We ran r²SCAN on Sr2HfTiO6 in I4/m (remark: doubtful) and found that its electron band mass is 0.84 mₑ.
When VTi$_4$CN$_4$ in No. 71 (-0.8% biaxial strain in the (001) plane) is calculated with GGA-PBEsol, the average volume per atom is 9.1 Å³/atom.
We ran EAM (force field) on Fe$_2$Ni$_2$Co in No. 160 and found that its K$_0$ is 152 GPa.
When NiPdSi$_2$ in No. 4 (-0.75% uniaxial strain along [001]) is calculated with optB88-vdW, the theoretical energy gap is 0.00 eV.
When InAlN$_2$ in No. 8 (+1.5% biaxial strain in the (001) plane, other dimensions held) is calculated with LDA, the harmonic average of the effective mass of holes over crystal directions is 0.373 mₑ.
When zinc-blende SnGe is calculated with PET-OMat-S (machine-learned potential), the ΔE (vs. I$\bar{4}$m2 phase) is -130.6 meV/atom.
When HfSSe in P-3m1 (P-3m1 order with 38% unlike pairs) is calculated with HSE06@PBE, the theoretical energy gap is 1.35 eV.
When Ti$_2$Si$_3$C$_3$Sn$_2$ in No. 160 is calculated with rev-vdW-DF2, the average volume per atom is 15.4 Å³/atom.
We ran r²SCAN on TiZr$_2$HfO$_8$ in No. 10 (-1% biaxial strain in the (001) plane) and found that its distance from hafnium to the furthest atom in its first coordination sphere is 2.089 Å and its lattice strain Δd/d$_0$ of the (001) planes is 1.249 %.
We ran PBE0 on B3 aluminum monophosphide (on the lattice of GaP) and found that its theoretical energy gap is 3.04 eV. In the lab, unstrained AlP (cubic, F-43m) shows a band gap of 2.42 eV.
When Mo2O3S3 in Cmm2 is calculated with HSE, the theoretical energy gap is 0.00 eV.
When PbTa$_2$SiGe$_4$ in No. 111 (-1% biaxial strain in the (001) plane) is calculated with GGA-PBE, the a-axis lattice constant is 5.933 Å, the cell length c is 6.036 Å, the theoretical density is 6.938 g/cc, the mean nearest-neighbour (NN) spacing is 2.516 Å, the smallest first-neighbour distance of lead is 2.837 Å and the distance from lead to the furthest atom in its first coordination sphere is 2.837 Å.
When TiAsCl in No. 156 (-0.5% biaxial strain in the (0001) plane) is calculated with LDA, the ΔE vs. the undeformed cell is 0.426 meV/atom and the mean in-plane normal stress in the tension-positive convention is -0.711 GPa.
We ran vdW-DF on W3MoSe8 in Pmm2 (-0.75% biaxial strain in the (010) plane) (remark: doubtful) and found that its electron band mass is 0.77 mₑ.
When AlVO$_3$ in No. 161 (spins ferromagnetic) is calculated with LDA, the density of states within about 0.2 eV of the Fermi energy is 0.718 states/eV per atom, the spin polarization near E$_F$ is 100 % and the largest atomic spin magnetic moment is 1.822 μB.
When Ru$_3$WO$_8$ in No. 10 (+3% biaxial strain in the (001) plane) is calculated with GGA-PBEsol, the theoretical energy gap is 0.00 eV.
When InGa2AlO6 in R3 (+3% biaxial strain in the (0001) plane, other dimensions held) is calculated with GGA-PBE, the mean nearest-neighbour (NN) spacing is 1.994 Å, the smallest first-neighbour distance of gallium is 1.987 Å and the distance from gallium to the furthest atom in its first coordination sphere is 2.194 Å.
When B31 nickel monosilicide is calculated with GGA-PBEsol, the density of states within about 0.2 eV of the Fermi energy is 0.257 states/eV per atom.
We ran MACE-MPA-0 (machine-learned potential) on MoWGe$_2$Si$_2$ in No. 123 and found that its E$_f$ is -0.20 eV atom⁻¹.
We ran r²SCAN on BiO2 in P42/mnm (+2.4% uniaxial strain along [001]) and found that its a-axis lattice constant is 5.063 Å, its cell length c is 3.624 Å, its theoretical density is 8.614 g/cc, its mean nearest-neighbour (NN) spacing is 2.218 Å, its smallest first-neighbour distance of bismuth is 2.218 Å and its distance from bismuth to the furthest atom in its first coordination sphere is 2.267 Å.
We ran HSE06@PBE on Mg$_2$HgCdSe$_4$ in No. 25 (+3% shear strain between [010] and [100]) and found that its theoretical energy gap is 1.71 eV.
When Tl$_3$SbS$_3$ in No. 160 is calculated with GW (G0W0 from PBE), the theoretical energy gap is 2.20 eV. Experiment gives it a band gap of 1.78 eV (optical spectroscopy).
When TaY$_3$O$_7$ in No. 20 (+2% uniaxial strain along [010]) is calculated with HSE06@PBE, the theoretical energy gap is 5.43 eV.
When half-Heusler BiNiY in No. 216 is calculated with GGA-PBEsol, the theoretical energy gap is 0.20 eV.
We ran r²SCAN on Sn$_2$CuAg$_5$ in No. 25 (+3% uniaxial strain along [100], other dimensions held) and found that its theoretical energy gap is 0.00 eV.
When Fe4Co3Ni in Cmmm is calculated with LDA (VWN), the magnetic moment is 2.09 Bohr magnetons per atom.
When LaOBiS2 in P4/nmm (+0.75% uniaxial strain along [110]) is calculated with PBE+D3(BJ) (remark: without LO-TO splitting), the top zone-centre optical mode is 489 cm-1.
When PbAl$_2$CaO$_6$ in No. 123 is calculated with MACE-MPA-0 (machine-learned potential), the average volume per atom is 11.0 Å³/atom.
We ran revPBE on V2TaNbO8 in Immm (+1.6% uniaxial strain along [001]) and found that its density of states within about 0.4 eV of the Fermi energy is 0.508 states/eV per atom, its spin polarization near E$_F$ is 88.53 % and its largest atomic spin magnetic moment is 1.391 μB.
When HfNiPb in F-43m is calculated with GGA-PBE, the K$_0$ is 114 GPa.
We ran GGA-PBEsol on Pd$_2$PtCo$_2$Si$_5$ in No. 99 and found that its a-axis lattice constant is 2.879 Å, its cell length c is 15.11 Å, its theoretical density is 8.834 g/cc and its mean nearest-neighbour (NN) spacing is 2.488 Å.
When L12 Nb$_3$Si is calculated with r²SCAN (remark: doubtful), the density of states within about 0.2 eV of the Fermi energy is 0.878 states/eV per atom.